Simulation summary

crystal & symmetry & case & measured & theory & remark & result \\
\hline
tetragonal Mn2OSe & P-4m2, no. 115 & +1% (001) biaxial strain & - & rVV10+U & - & magnetic moment per atom 0.00 μB per atom \\
trigonal GaIn3S4 & P3m1, no. 156 & - & - & PET-OMAD-S+D3(BJ) (machine-learned potential) & without LO-TO splitting & highest phonon wavenumber at q = 0 (without LO–TO splitting) 321 cm⁻¹ \\
wurtzite GaAs & - & - & GaAs (F-43m): volume 22.59 Å³/atom (diffraction) & MACE-MPA-0 (machine-learned potential) & - & volume per atom 23.7 A^3/atom \\
α-InCuSe2 & - & +1% (110) biaxial strain & unstrained InCuSe2 (I-42d): density 5.75 g/cm³; unstrained InCuSe2 (chalcopyrite, I-42d): a = 5.785, c = 11.57 Å (298 K) & PBE & - & a-axis length 5.878 angstrom; unit cell dimension c 11.94 angstrom; theoretical density 5.417 g/cm3; ⟨d_NN⟩ 2.507 angstrom; minimum first-shell distance around In 2.663 angstrom; maximum distance from In to its first-shell neighbors 2.671 angstrom \\
anatase HfO2 & I41/amd, no. 141 & - & HfO2 (P21/c): volume 11.53 Å³/atom (diffraction) & PBEsol & - & volume per atom 13.9 A^3/atom \\
rhombohedral Al2Ga2InSb5 & R3m, no. 160 & - & - & PET-OMat-S (machine-learned potential) & - & single-crystal elastic constant C44 21.98 GPa \\
tetragonal CdSnO2 & P4mm, no. 99 & - & - & rVV10 & - & calculated direct band gap 1.216 eV \\
Ti3W3Ir2 & Pmm2 & +1.2% biaxial strain in the (001) plane & - & PBEsol & - & DOS near E_F (about ±0.2 eV) 0.629 states/eV per atom; E(ε) − E(0) 7.168 meV atom⁻¹; mean in-plane stress σ_∥ (positive = tensile) 6.394 GPa \\
orthorhombic ZrGeSi2O8 & Cmm2, no. 35 & - & - & PBEsol & - & volume per atom 9.4 A^3/atom \\
Pb6SnSe7 & R-3 & on the lattice of Pb6SnS7 & - & PBEsol & - & ⟨d_NN⟩ 2.912 angstrom; average Se-site bond length (6 nearest neighbors) 2.940 angstrom \\
trigonal Al2InSc3N6 & P3m1, no. 156 & at 6 GPa & - & PBEsol & - & volume per atom 10.2 A^3/atom \\
monoclinic Bi3Tl2LiSe6 & C2/m, no. 12 & -0.75% (010) biaxial strain & - & PBE & - & volume per atom 28.6 A^3/atom \\
orthorhombic Zn4S2SeTe & Pmm2, no. 25 & -3% (010) biaxial strain & - & PBEsol & doubtful & static dielectric constant ε_0 10.1 \\
rhombohedral Nb2AgLiO6 & R3, no. 146 & +1.2% (0001) biaxial strain & - & PBE & - & effective mass of electrons 2.01 mₑ \\
monoclinic Al4PAs2Sb & Pm, no. 6 & - & - & PBEsol & - & total-energy difference E − E(ordered Pmm2) 5.575 meV atom⁻¹ \\
MoSSe & - & sheet, -1% biaxial strain in its plane & - & PBE & - & E(ε) − E(0) 2.945 meV atom⁻¹; average in-plane stress (tensile positive) -1.573 N/m \\